DFT results

crystal; symmetry; system; theory; remark; result; expt.
TiCoNi2Al2 (010) surface; Cmmm, No. 65; t_film = 6.2 Å; r2SCAN meta-GGA; -; workfunction 5.03 eV; -
HfNiGa (10-10) surface; P-62m, No. 189; t_film = 5.9 Å; HSE06 hybrid DFT; -; calculated E_gap 0.00 eV; -
SrTlSCl; R3m, No. 160; neutral vacancy on the Cl sublattice (V_Cl), 28-site supercell; r2SCAN meta-GGA; -; "net spin magnetic moment per cell 1 μB; largest on-site spin moment 0.032 μB"; -
HgO; P3221, No. 154; Ir-for-Hg substitution (Ir_Hg), x_Ir = 16.7%; r2SCAN+rVV10; -; ΔV/V (per-atom volumes) -9.595 %; -
Zn2Sn2P3Sb; C2, No. 5; Bi-for-Sb substitution (Bi_Sb), on 1 of 4 sublattice sites; HSE06 hybrid DFT; -; "calculated width of the largest electronic gap close to E_F 0.973 eV; calculated E_LUMO − E_HOMO 0.973 eV"; -
L12 Fe3Pt; -; Pd-for-Pt substitution (Pd_Pt), on 1 of 8 sublattice sites; BEEF-vdW; -; "density of electronic states g(E) within roughly 0.4 eV on either side of the Fermi level 1.087 states/eV per atom; DOS spin polarization near E_F -60.88 %; net spin magnetic moment per cell 68.48 μB; largest on-site spin moment 2.753 μB"; -
C40 NbSi2; P6422; (11-20) surface, 4.0 Å film; r2SCAN meta-GGA; -; workfunction 4.35 eV; NbSi2 (P6222): work function = 4.19 eV (298 K)
AgInP2Se6; P-31c, No. 163; freestanding sheet, number of layers: 4; HISS; -; m_e* 0.20 m0; -
RbGaBiH; P3m1, No. 156; Se-for-Bi substitution (Se_Bi), on 1 of 9 sublattice sites; HSE06 hybrid DFT; doubtful: it includes the strain energy of another functional's geometry; substitution energy E_sub -0.42 eV; -
Nb2CuCS2; P3m1, No. 156; Sn-for-Nb substitution (Sn_Nb) (3-fold site), on 1 of 8 sublattice sites; DFT (PBEsol); -; substitution energy E_sub 4.93 eV; -
SrCaTe4; P4/nbm; neutral Ca-on-Te antisite, 24-atom cell, from the pure elements; DFT (PBEsol); -; formation energy E_f -0.41 eV; -
CdSnBi2 (110) surface; I-42d, No. 122; t_film = 4.7 Å; mBEEF; doubtful: it includes the strain energy of another functional's geometry; E_surf 0.32 J/m^2; -
Ni2B; Fm-3m, No. 225; -; r2SCAN+rVV10; -; volume 9.2 A^3/atom; Ni2B (I4/mcm): volume = 8.82 Å³/atom (diffraction)
Ga6N3P2As; Pm, No. 6; Zn-for-Ga substitution (Zn_Ga) (site 4 of 6), on 1 of 12 sublattice sites; PET-OMat-S (machine-learned potential); -; substitution energy E_sub 0.59 eV; -
CuGaSn2O6; R3, No. 146; -; LAK; -; density of electronic states g(E) within roughly 0.4 eV on either side of the Fermi level 0.582 states/eV per atom; -
Zr5Sb3As; P63/mcm, No. 193; Pb-for-Sb substitution (Pb_Sb), on 1 of 12 sublattice sites; r2SCAN meta-GGA; -; substitution energy E_sub 0.72 eV; -
Ti3AgS6; P-31c, No. 163; neutral Ag-on-Ti antisite defect (Ag_Ti) (site 1 of 2), 40-site supercell; DFT (PBEsol); -; density of electronic states g(E) within roughly 0.4 eV on either side of the Fermi level 0.424 states/eV per atom; -
Ti5Co; P63/mmc, No. 194; neutral vacancy on the Ti sublattice (V_Ti) (12-fold site), 36-atom host supercell, Ti-rich regime; r2SCAN+rVV10; -; formation energy E_f 1.55 eV; -
Ca2Zn3Ga4Al; P-4m2, No. 115; neutral Zn self-interstitial (Zn_i), 30-atom supercell, elemental reference states; SevenNet-0 (machine-learned potential); -; formation energy E_f 1.26 eV; -
Sr2SnSe4; Ama2, No. 40; Bi-for-Se substitution (Bi_Se) (4-fold site), on 1 of 16 sublattice sites; r2SCAN+D3(BJ)-ATM; -; substitution energy E_sub 2.85 eV; -
ZrTiPd2; -; (110) thin film, ≈13-Å-thick layer with the outermost Pd substituted by Zn, indices in the ordered crystal's lattice basis; vdW-DF-cx; -; "density of electronic states g(E) within roughly 0.2 eV on either side of the Fermi level 1.097 states/eV per atom; DOS spin polarization near E_F 10.00 %; largest on-site spin moment 1.147 μB"; -
Zr3NbSi4C8; Pm, No. 6; -; DFT (PBEsol); -; density of electronic states g(E) within roughly 0.4 eV on either side of the Fermi level 0.221 states/eV per atom; -
Zr6B2CS3; P-1, No. 2; Cl-for-S substitution (Cl_S) (site 1 of 2), on 1 of 9 sublattice sites; r2SCAN meta-GGA; -; density of electronic states g(E) within roughly 0.4 eV on either side of the Fermi level 0.314 states/eV per atom; -
TiIrGe; Pnma; (001) surface, 14.7 Å film; mBEEF; -; density of electronic states g(E) within roughly 0.2 eV on either side of the Fermi level 0.681 states/eV per atom; -
CaMg14Zr; P-6m2, No. 187; neutral Zr-on-Mg antisite defect (Zr_Mg) (next to 10 Mg and 2 Zr), 32-site supercell; DFT-LDA; -; density of electronic states g(E) within roughly 0.4 eV on either side of the Fermi level 0.632 states/eV per atom; -
CuBiHfS4; Imma, No. 74; Ti-for-Hf substitution (Ti_Hf), on 1 of 4 sublattice sites; r2SCAN+D3(BJ)-ATM; -; substitution energy E_sub 0.97 eV; -
Sr4PBr5; C2/m; -; GLLB-SC; -; calculated E_gap 4.31 eV; -
HfZrCTe; P63mc; neutral Te-on-Hf antisite, 32-atom cell; DFT (PBEsol); -; density of electronic states g(E) within roughly 0.4 eV on either side of the Fermi level 0.273 states/eV per atom; -
In6P4AsSb; C2, No. 5; neutral O interstitial defect (O_i), 36-site supercell; r2SCAN meta-GGA; -; maximum host-atom displacement 0.629 Å; -
ScVO4; P2/c; (010) surface, 5.2 Å film; PET-OMat-S (machine-learned potential); -; E_surf 0.23 J/m^2; -
CuAsO4; I-4; Ag substituting for Cu, 1 in 4; DFT (PBEsol); -; substitution energy E_sub 0.96 eV; -
Cs2RbGaF6; Fm-3m, No. 225; Cl-for-F substitution (Cl_F), on 1 of 18 sublattice sites; r2SCAN meta-GGA; -; "calculated width of the largest electronic gap close to E_F 6.175 eV; calculated E_LUMO − E_HOMO 6.175 eV"; -